1. W3Nb5 (space group R32, rhombohedral): MS-B86bl volume 17.4 A^3/atom
2. B2 ruthenium aluminide (space group Pm-3m, cubic), uniaxial strain ∥ [001]: -1.2%: r2SCAN volume 13.2 A^3/atom [expt.: unstrained RuAl (Pm-3m): volume = 13.39 Å³/atom (diffraction)]
3. AlGaSe5 (space group I-4): r2SCAN volume 25.3 A^3/atom
4. CuLaO2 (space group P63/mmc, hexagonal): HSE06 volume 18.1 A^3/atom [expt.: CuLaO2 (R-3m): volume = 18.10 Å³/atom (diffraction)]
5. V3HfN2 (space group Amm2, orthorhombic): r²SCAN+rVV10 volume 11.6 A^3/atom
6. Cs6Te2SeS (space group P3, trigonal): r2SCAN volume 47.8 A^3/atom
7. gallium niobate (GaNbO4) (space group C2/m, monoclinic): PET-MAD-S 1.6 (machine-learned potential) volume 12.5 A^3/atom [expt.: GaNbO4 (C2): volume = 12.59 Å³/atom (diffraction)]
8. Zn2CdSe3 (space group P3m1, trigonal), under 4.5 GPa: WC volume 22.7 A^3/atom
9. GaScMgO4 (space group Imma, orthorhombic): PET-OMAD-S (machine-learned potential) volume 10.9 A^3/atom
10. RhNb3 (space group Pm-3n, cubic), +0.75% (001) biaxial strain: AM05 volume 16.9 A^3/atom [expt.: unstrained RhNb3 (Pm-3n): volume = 16.73 Å³/atom (diffraction)]
11. MgBaOPo (space group P63mc, hexagonal): LDA volume 27.1 A^3/atom
12. half-Heusler NiYSb, -2.4% (001) biaxial strain: PBEsol volume 19.8 A^3/atom [expt.: unstrained NiYSb (F-43m): volume = 20.96 Å³/atom (diffraction)]
13. AlSrN (space group P4/nmm, tetragonal): HSE12s volume 18.6 A^3/atom
14. LaCaN4 (space group C2, monoclinic): PET-OMAD-S (machine-learned potential) volume 13.9 A^3/atom
15. Pd7Ir (space group Fm-3m, cubic): r2SCAN volume 14.8 A^3/atom
16. WMnB4 (space group Immm, orthorhombic): r²SCAN+rVV10 volume 8.5 A^3/atom
17. InGa2N3 (space group Imm2), at 7.5 GPa: GFN1-xTB (tight binding) volume 13.2 A^3/atom
18. CuTa (space group Pnma, orthorhombic): r2SCAN volume 14.9 A^3/atom
19. Mg2Hg2Se3Te (space group P-4m2, tetragonal), +1.6% (100) biaxial strain: LDA volume 28.3 A^3/atom
20. Al2B3As3Sb2 (space group Imm2): MACE-MPA-0 (machine-learned potential) (remark: doubtful: it relaxed to a cell whose proportions differ from the given one's by over 8%) volume 18.9 A^3/atom
21. AuZrCl6 (space group P-1, triclinic): optB88-vdW volume 25.1 A^3/atom
22. zirconium ditelluride (ZrTe2) (space group R-3m, rhombohedral), uniaxial strain ∥ [11-20]: -1.2%: rVV10 volume 32.2 A^3/atom
23. Ru2Ni2Sr2Si3Ge (space group C2, monoclinic): PET-OMat-S (machine-learned potential) volume 17.9 A^3/atom
24. RbCl2F (space group P4/mmm, tetragonal): PET-MAD-S 1.6+D3(BJ) (machine-learned potential) volume 26.4 A^3/atom